DFT results

TiVSi4 (Amm2) | GGA-PBE | lattice parameter a 3.569 Å | b 3.487 Å | lattice constant c 13.23 Å | density 4.261 g/cm^3 | mean NN distance 2.485 Å | minimum interatomic distance 2.399 Å
NiO (nickelous oxide) (R-3m), Bi incorporated on the Ni sublattice, under -3% of biaxial strain in the (0001) plane, 1 in 14 | PBEsol0 (remark: doubtful: the moment doesn't fit the electron count, so bands are partly filled on this k-mesh) | theoretical maximum gap around the Fermi energy 3.080 eV | theoretical HOMO-LUMO gap 0.000 eV | total magnetic moment per cell 2.5 μ_B | largest atomic spin magnetic moment 1.636 μ_B [observed: undoped NiO (R-3m): band gap = 4.0 eV (powder, O K-edge x-ray emission and absorption)]
HfSnS4 (P-3m1), Bi substituting for Sn, 1 in 4 | PBE+D3(BJ) | substitution energy E_sub 1.34 eV
MgZnO2 (P3m1), (11-20) surface, 6.6 Å film | PW91 | electron affinity 3.52 eV
SnGeS2Se2 (Pm) | PBE+D3(BJ) | ΔEf -0.33 eV per atom
MnBi (P63/mmc), (11-20) surface, 4.1 Å film | DFT-LDA (remark: doubtful) | N(E) within ~0.2 eV of EF 0.682 states/eV per atom
Mn2ZnAl (P4/mmm), (110) facet, 7.7 Å film | GGA-PBEsol | magnetic moment per atom 1.30 Bohr magnetons per atom
hcp elemental ruthenium, (11-20) facet, 6.8 Å film | GGA-PBE | work function φ 4.49 eV [observed: Ru (P63/mmc): work function = 4.6 eV (metallic Ru on electrode surface)]
hexagonal GeSb4Te7 (P-3m1), Sn substituting for Sb (site 2 of 2), 1 in 12 | rev-vdW-DF2 | substitution energy E_sub -0.25 eV
monoclinic disilver carbonate, (001) facet, 9.8 Å film | GGA-PBE | electron affinity 5.00 eV
Si2GeO6 (C222) | r²SCAN | theoretical band-gap energy 5.27 eV
TiMo2Si6 (C222), (001) surface, 12.9 Å film | GGA-PBEsol | specific surface energy 2.32 J m⁻²